DFT results

CdMgCl4, 2D sheet, +0.75% equibiaxial in-plane strain
functional: PBEsol
E_vac − E_CBM: 3.64 eV

HfSiC2 (space group R3m)
functional: SevenNet-l3i5+D3(BJ) (machine-learned potential)
elastic stiffness constant C44: 20.24 GPa
VRH Poisson's ratio: 0.361
longitudinal sound velocity v_l (polycrystalline): 5.593 km/s
polycrystalline shear wave velocity: 2.610 km/s
Debye temperature derived from elastic moduli: 371.6 K

Te2MoO9 (space group P-3m1)
functional: PET-OMat-S (machine-learned potential)
min. optical phonon freq. at Γ (imag. as negative): -139.2 cm-1

Ge2SiN4 (space group Cc, #9), under biaxial strain of +3% in the (100) plane
functional: PBEsol
average electron effective mass: 0.27 m₀

InFe2O4 (space group R-3m, #166), under biaxial strain of +1.5% in the (0001) plane
functional: PBEsol
calculated E_gap: 0.00 eV

Zn3HgS4 (space group Pm, #6), under 4.5 GPa pressure
functional: PBEsol
maximum first-shell bond length around zinc: 2.311 Å
volumetric change: -5.359 %

ZnCd4Mg2Se7 (space group R3m, #160), uniaxially strained by +2% along [0001]
functional: PET-OMAD-S (machine-learned potential)
volume: 26.9 Å³ per atom

antifluorite Li2Te
functional: PBE+D3
harmonic mean of the directional hole effective masses: 0.453 m₀

Pd5Co2Mn (space group Pm, #6)
functional: r2SCAN
D(E) averaged from about 0.2 eV below to about 0.2 eV above E_F: 0.656 states/eV per atom
electron spin polarization in an energy window around E_F: -59.58 %
maximum local spin moment: 3.958 μ_B

NbLaBa2O6 (space group C2/m, #12), biaxially strained by +2% in the (001) plane, cell otherwise fixed
functional: PBEsol
mean nearest-neighbour (NN) spacing: 2.195 Å
shortest center-to-vertex distance in the Ba coordination polyhedron: 2.719 Å
maximum first-shell bond length around barium: 2.870 Å

ReSSe (space group P63mc)
functional: PBE+D3(BJ)
D(E) averaged from about 0.2 eV below to about 0.2 eV above E_F: 0.725 states/eV per atom

B2NP (space group Amm2, #38)
functional: PET-OMat-S+D3(BJ) (machine-learned potential)
E_f: -0.23 eV/atom

CrPtO2 (space group R-3m, #166)
functional: PBEsol
remark: not the ground state
volume: 11.0 Å³ per atom

Ta2MgO6 (space group P42/mnm, #136), under 16 GPa pressure
functional: revPBE
calculated E_gap: 3.09 eV
measured: Ta2MgO6 (P42/mnm): optical gap = 4.28 eV (at an unstated temperature, from the absorption edge in transmission, on a single crystal)

Mo2WTaP4 (space group Pmm2, #25)
functional: PBE
D(E) averaged from about 0.2 eV below to about 0.2 eV above E_F: 0.447 states/eV per atom

RbFeBr4 (space group P4/mmm)
functional: WC
net spin moment: 0.00 μB/atom

SnHfSSe3 (space group P3m1, #156), under biaxial strain of -3% in the (0001) plane
functional: PBE+D3(BJ)
strain energy: 21.19 meV atom⁻¹
avg. in-plane stress (+ = tension): -4.820 GPa

In4SeS3 (space group Pm, #6)
functional: PBE
remark: doubtful: it relaxed to a cell whose proportions differ from the given one's by over 8%
harmonic mean of the directional hole effective masses: 0.697 m₀

Ga2Mn6CN (space group P4/mmm, #123)
functional: rSCAN
D(E) averaged from about 0.2 eV below to about 0.2 eV above E_F: 0.552 states/eV per atom
electron spin polarization in an energy window around E_F: -42.66 %
maximum local spin moment: 3.028 μ_B

MgSiP2 (space group I-42d, #122), at the lattice parameters of MgSiAs2
functional: PBEsol
remark: without LO-TO splitting
maximum zone-center phonon frequency (no LO-TO splitting): 412 cm-1

Cd3ZnSe4 (space group P3m1)
functional: Stillinger-Weber (force field)
volume: 26.3 Å³ per atom

Li6O2ClBr (space group P4/mmm)
functional: LDA
remark: doubtful
harmonic mean of the directional hole effective masses: 1.040 m₀

RhCu (space group Pm-3m)
functional: r2SCAN
D(E) averaged from about 0.2 eV below to about 0.2 eV above E_F: 0.669 states/eV per atom
mean carrier speed at the Fermi energy: 4.837 10⁵ m/s
electron spin polarization in an energy window around E_F: -68.01 %
maximum local spin moment: 1.006 μ_B

NbVC2 (space group P4/mmm, #123)
functional: PBEsol
bulk modulus B: 319 GPa

Ti6MgAlC2 (space group P4/mmm)
functional: PBE
remark: doubtful: it includes the strain energy of another functional's geometry
E_f: -0.51 eV/atom

AlSbO4 (space group P3121, #152)
functional: PBE
ρ_calc: 3.597 g cm⁻³
mean nearest-neighbour (NN) spacing: 1.792 Å
unit-cell parameter a: 5.324 Å
c: 12.00 Å
average nearest-neighbor distance at the 4-coordinate Sb site: 1.890 Å

PdNi (space group P-3m1, #164), uniaxially strained by -2.25% along [1-100]
functional: PET-OMat-S (machine-learned potential)
strain energy: 3.399 meV atom⁻¹
uniaxial stress (tension positive): -3.584 GPa

Al2InSc2N5 (space group R-3m, #166)
functional: PET-OMat-S+D3(BJ) (machine-learned potential)
elastic stiffness constant C44: 136.9 GPa
VRH Poisson's ratio: 0.217
longitudinal sound velocity v_l (polycrystalline): 8.749 km/s
polycrystalline shear wave velocity: 5.257 km/s
Debye temperature derived from elastic moduli: 795.6 K

ZnO (space group P63mc)
functional: PBE
ρ_calc: 5.448 g cm⁻³
mean nearest-neighbour (NN) spacing: 2.004 Å
unit-cell parameter a: 3.279 Å
c: 10.65 Å
average nearest-neighbor distance at the 4-coordinate O site: 2.005 Å
measured: ZnO (phase not stated): density = 5606 kg/m³ (hexagonal)

Ga2Sc3N5 (space group I4/mmm, #139)
functional: PBEsol
E_f: -1.31 eV/atom

RuTiSr2O6 (space group P4/mmm, #123), under 3 GPa pressure
functional: r2SCAN
unit-cell parameter a: 3.902 Å
c: 7.826 Å
ρ_calc: 5.854 g cm⁻³
mean nearest-neighbour (NN) spacing: 2.104 Å
shortest center-to-vertex distance in the O coordination polyhedron: 1.930 Å
maximum first-shell bond length around oxygen: 1.983 Å

Ge2SiC (space group P3m1, #156), under 1 GPa pressure
functional: rev-vdW-DF2
volume: 16.3 Å³ per atom